{"compound": "Hg₂InSe", "space_group": "C2/m", "method": "r2SCAN+rVV10", "volume [Å³ per atom]": 28.5}
{"compound": "MgRhSb", "space_group": "F4̄3m", "method": "r2SCAN meta-GGA", "volume [Å³ per atom]": 19.9}
{"compound": "CsI₈Rb₂Th", "space_group": "P2/m", "method": "r2SCAN+rVV10", "volume [Å³ per atom]": 44.9}
{"compound": "As₂LaRh₃", "space_group": "C2/m", "method": "r2SCAN meta-GGA", "volume [Å³ per atom]": 17.5}
{"compound": "C₂H₈NO₅P", "space_group": "P2₁/c", "method": "r2SCAN+rVV10", "volume [Å³ per atom]": 8.8}
{"compound": "Pu₂ScTe₆Tl₃", "space_group": "C2/m", "method": "r2SCAN+rVV10", "volume [Å³ per atom]": 34.0}
{"compound": "Ho2ReB6", "space_group": "Pbam", "method": "r2SCAN meta-GGA", "volume [Å³ per atom]": 10.7}
{"compound": "La8IrZn2", "space_group": "C2/m", "method": "r2SCAN meta-GGA", "volume [Å³ per atom]": 30.5}
{"compound": "FNa₂NiO₄P", "space_group": "P2₁/c", "lab value": "volume = 11.46 Å³/atom (293 K, diffraction)", "method": "r2SCAN+U", "volume [Å³ per atom]": 11.4}
{"compound": "AgCu₃Pd₃", "space_group": "P6₃/m", "method": "r2SCAN meta-GGA", "volume [Å³ per atom]": 13.9}
{"compound": "CuNiTe₄", "space_group": "C2/m", "method": "r2SCAN meta-GGA", "volume [Å³ per atom]": 23.7}
{"compound": "LiCuCoF6", "space_group": "P42nm", "method": "r2SCAN+U", "volume [Å³ per atom]": 10.6}
{"compound": "LaMgGe", "space_group": "Pnma", "method": "r2SCAN meta-GGA", "volume [Å³ per atom]": 24.9}
{"compound": "CoGaRhTa", "space_group": "F4̄3m", "method": "r2SCAN meta-GGA", "volume [Å³ per atom]": 14.1}
{"compound": "La3Au8Sn3", "space_group": "C2/m", "method": "r2SCAN meta-GGA", "volume [Å³ per atom]": 22.9}
{"compound": "LaNi₂SbSn", "space_group": "P4/nmm", "method": "r2SCAN meta-GGA", "volume [Å³ per atom]": 20.1}